Crystal & Space group & Case & Method & Remark & Result & experiment \\
\hline
MoSeTe & Pnma & - & PBE+D3(BJ) & - & E_form -0.37 eV/atom & - \\
BaCaTi₂O₆ & Cm & - & rigid-ion Morse (force field) & doubtful & volume 12.1 Å3/atom & - \\
NbW2Mo2 & Fmmm & (010) surface, 6.7 Å film & DFT (PBEsol) & - & average DOS within approximately ±0.2 eV of the Fermi level 0.912 states/eV per atom & - \\
SnGeSeTe & R3m & (112̄0) surface, 4.2 Å slab & DFT (LDA) & - & E_surf 0.40 J/m^2 & - \\
HfTi₂TaSi₈ & Pm & neutral point defect Hf_Ti (site 2 of 2), 24-atom simulation cell & optB86b-vdW & - & average DOS within approximately ±0.4 eV of the Fermi level 0.360 states/eV per atom & - \\
InGaSeTe & P3m1 & point defect Sb_Te (next to 3 Ga), site fraction 1/8 & vdW-DF-C09 & doubtful: it includes the strain energy of another functional's geometry & substitutional energy 1.06 eV & - \\
TiWGe2Si2 & F222 & (110) surface, 6.2 Å film & DFT (PBEsol) & - & average DOS within approximately ±0.2 eV of the Fermi level 0.577 states/eV per atom & - \\
Pt & - & (111) film, roughly 12 Å in thickness, outermost Pt sites occupied by Ni & DFT (PBE) & - & magnetic moment 0.52 μB per atom & - \\
Sc₄YN₅ & C2/m & neutral point defect V_N (next to 4 Sc and 2 Y), 50-atom simulation cell, with respect to the elemental phases & DFT (r2SCAN) & - & ΔEf 3.72 eV & - \\
PtTe2 & P-3m1 & Bi substituting for Te, 1 in 18 & rev-vdW-DF2 & - & substitutional energy 0.14 eV & - \\
rock-salt ZrN & Fm-3m & neutral O interstitial, 32-atom cell, Zr-rich & WC & doubtful: it includes the strain energy of another functional's geometry & ΔEf -0.05 eV & - \\
η2-AlCu & - & (100) surface, 3.9 Å slab & EAM (force field) & - & E_surf 1.20 J/m^2 & - \\
rock-salt SmO & - & point defect La_Sm, dopant: La, 25% & DFT (PBEsol) & - & total spin moment ms of the cell 17.66 Bohr magnetons; maximum local spin moment 5.469 Bohr magnetons & - \\
WSi₂ & Immm & neutral point defect Cᵢ, -0.5% biaxial (100) strain, 27-atom supercell, Si-rich conditions & DFT (PBE) & doubtful: it includes the strain energy of another functional's geometry & ΔEf 4.86 eV & - \\
Al2AsSb & P3m1 & neutral As interstitial, 48-atom cell & DFT (PBEsol) & - & maximum displacement of a host atom from its unrelaxed position 2.290 Å & - \\
Heusler MnCo2Si & Fm-3m & (110) surface, 7.9 Å film & DFT (PBEsol) & - & average DOS within approximately ±0.2 eV of the Fermi level 0.702 states/eV per atom; DOS spin polarization near EF 16.78 %; maximum local spin moment 3.356 Bohr magnetons & - \\
TiNbMoSi6 & P2 & - & DFT (r2SCAN) & - & unit-cell parameter a 4.709 Å; b 6.504 Å; length of lattice vector c 4.718 Å & - \\
NaNbO₃ & R3c & (112̄0) surface, 8.1 Å slab & DFT (PBE) & - & electron affinity (EA) 4.33 eV & - \\
Si₃Ge₂C₃ & Fmm2 & (110) surface, 7.1 Å slab & DFT (PBE) & doubtful: it includes the strain energy of another functional's geometry & E_surf 1.56 J/m^2 & - \\
Ge₂SSe & P2₁/m & sheet, thickness of 2 layers & rVV10 & - & mean NN distance 2.509 Å; distance between the outermost atomic planes 7.940 Å; average interlayer spacing 5.371 Å & - \\
FeB & - & (001) film, roughly 7 Å in thickness, outermost B sites occupied by Al & DFT (PBE) & - & average DOS within approximately ±0.2 eV of the Fermi level 0.646 states/eV per atom; DOS spin polarization near EF -37.79 %; maximum local spin moment 1.808 Bohr magnetons & - \\
Mg₂Ag₅ & Immm & - & revTPSS & doubtful: it includes the strain energy of another functional's geometry & E_form -0.06 eV/atom & - \\
zinc-blende InN & - & - & MACE-MPA-0 (machine-learned potential) & - & volume 16.2 Å3/atom & InN (P63mc): volume 15.39 Å³/atom (diffraction) \\
PtCdAl₄ & R3̄m & - & PET-OMat-S (machine-learned potential) & without LO-TO splitting & top zone-centre optical mode 280 cm-1 & - \\
dhcp Al & P6₃/mmc & neutral point defect V_Al (site 2 of 2), 36-atom simulation cell & DFT (PBEsol) & - & average DOS within approximately ±0.4 eV of the Fermi level 0.419 states/eV per atom & - \\
CsGaSe3 & P21/c & (010) surface, 6.4 Å film & vdW-DF-cx & - & electron affinity (EA) 1.97 eV & - \\
zinc-blende SiGe & - & (110) surface, 7.8-Å-thick slab passivated with hydrogen & revTPSS & - & E_vac − E_VBM 4.65 eV & - \\
MoCr₃B₄ & Amm2 & neutral point defect V_Cr (site 1 of 2), 24-atom simulation cell, with respect to the elemental phases & SevenNet-l3i5 (machine-learned potential) & - & ΔEf 2.07 eV & - \\
AlGaTe₂ & - & point defect Pb_Ga in a sheet, dopant: Pb, 20% & DFT (PBEsol) & - & E_vac − E_VBM 4.35 eV & - \\
Pb₃ZrTi₂O₉ & Pmm2 & - & AM05 & - & theoretical widest gap in the density of states around EF 2.153 eV; theoretical HOMO-LUMO gap 2.153 eV & - \\
In₂PAs & R3m & (112̄0) surface, 8.6 Å slab & r2SCAN+D3(BJ) & doubtful: it includes the strain energy of another functional's geometry & E_surf 0.73 J/m^2 & - \\
zinc-blende BSb & - & - & DFT (PBEsol) & - & volume 17.9 Å3/atom & - \\